Simulation summary

* rhombohedral WMoSi₃C₅ [R3m, rhombohedral]: r2SCAN meta-GGA volume 11.4 Å3/atom
* trigonal Hf₂TiS₅Se [P3m1, trigonal], at the lattice parameters of Hf₂SnS₅Se: MN15-L median optical transition energy 4.009 eV
* rhombohedral TiSn₂S₃Se₃ [R3, rhombohedral]: HSE06+D3 volume 24.1 Å3/atom
* rhombohedral BiFeO3 [R3c], +2% biaxial strain in the (11-20) plane, other dimensions held: HSE06 hybrid DFT calculated lowest direct bandgap 3.671 eV, maximum site-projected spin moment 4.068 μ_B, E_strain 5.825 meV atom⁻¹, mean biaxial stress (tension positive) 3.580 GPa; vs experiment: BiFeO3 (R3c): ordered moment 3.9 μB (for Fe, give or take 0.2, including the spin that spreads onto neighbouring oxygen, at 5 K, by inelastic neutron scattering, on a single crystal)
* tetragonal Co₄AuSn₅ [P4/mmm, tetragonal], at the lattice parameters of Co₄AuGa₅: MS-PBEl electronic DOS in a window of about ±0.2 eV centered on the Fermi energy 0.496 states/eV per atom, spin polarisation in the vicinity of the Fermi level -41.19 %, maximum site-projected spin moment 0.663 μ_B
* triclinic C₁₆H₄F₁₀N₄ [P1̄, triclinic], at 2 GPa: rVV10 calculated band gap 1.89 eV
* tetragonal CoPt₄ [I4/mmm, tetragonal], (001)-layered antiferromagnetic order: LDA+SOC (remark: doubtful: it includes the strain energy of another functional's geometry) ΔE vs. the FM-initialized calculation -14.03 meV per Co atom
* orthorhombic WSn₂ [Fddd, orthorhombic]: DFT (PBEsol) Debye temperature from elastic constants 321.0 K
* trigonal Hf₂Pt₂S₃Se₅ [P3m1, trigonal]: r²SCANh calculated band gap 1.00 eV
* monoclinic Nb₂V₂Pt [Pm, monoclinic], Pm-ordered, unlike-pair fraction 52%: TASK calculated band gap 0.00 eV
* Hf2Pt2S6TeSe [P1]: r2SCAN meta-GGA calculated lowest direct bandgap 0.865 eV
* monoclinic Ti₄PdPtNi₂Si₄ [Pm, monoclinic]: HSE06 hybrid DFT calculated lowest direct bandgap 1.121 eV, hole conductivity effective mass (directional harmonic mean) 0.965 m_0
* rhombohedral CdRhH₆ [R3̄, rhombohedral]: DFT (PBEsol) ΔE_f 0.22 eV atom⁻¹
* monoclinic MgCdCu₄P₄ [C2/m, monoclinic]: DFT (PBEsol) volume 15.7 Å3/atom
* Cu5PdNi2 [I4/mmm]: AM05+SOC electronic DOS in a window of about ±0.2 eV centered on the Fermi energy 0.726 states/eV per atom
* tetragonal CoSnF₆ [I4/m, tetragonal], ferromagnetic order: DFT (PBEsol) (remark: doubtful: the run may have ended in a false, metastable or unconverged electronic or spin state) ΔE_f -2.14 eV atom⁻¹
* tetragonal Ni₅Ag₂Sb [I4/mmm, tetragonal]: r2SCAN meta-GGA volume 13.1 Å3/atom
* orthorhombic Rb₂I₃BrF₂ [Amm2, orthorhombic], Amm2-ordered, unlike-pair fraction 0%: r2SCAN meta-GGA volume 34.4 Å3/atom
* chalcopyrite zinc tin arsenide, (001) in-plane biaxial strain of -0.75%: DFT (PBEsol) volume 24.8 Å3/atom; vs experiment: unstrained ZnSnAs2 (I-42d): volume 25.04 Å³/atom (diffraction)
* rhombohedral MgAl₂GeO₆ [R3, rhombohedral]: HSE06 hybrid DFT (remark: doubtful) hole conductivity effective mass (directional harmonic mean) 2.025 m_0
* hexagonal ZrCuSi [P6₃/mmc, hexagonal]: DFT (PBEsol) bulk modulus K 150 GPa
* rhombohedral Mg₂GaAl₃O₈ [R3m, rhombohedral], (101̄0) in-plane biaxial strain of -2.4%: r2SCAN meta-GGA E_strain 14.71 meV atom⁻¹, mean biaxial stress (tension positive) -10.19 GPa
* tetragonal TiMoCo₃Pt₃ [P4̄m2, tetragonal]: EAM (force field) single-crystal elastic constant C44 94.91 GPa, Poisson's ratio (Voigt–Reuss–Hill average) 0.373, polycrystalline longitudinal sound velocity 4.647 km s⁻¹, shear sound speed (polycrystalline) 2.093 km s⁻¹, Debye temperature from elastic constants 292.7 K
* trigonal Mn₂Rh₃Sb [P3̄m1, trigonal]: mBEEF (remark: doubtful: it includes the strain energy of another functional's geometry) ΔE_f -0.56 eV atom⁻¹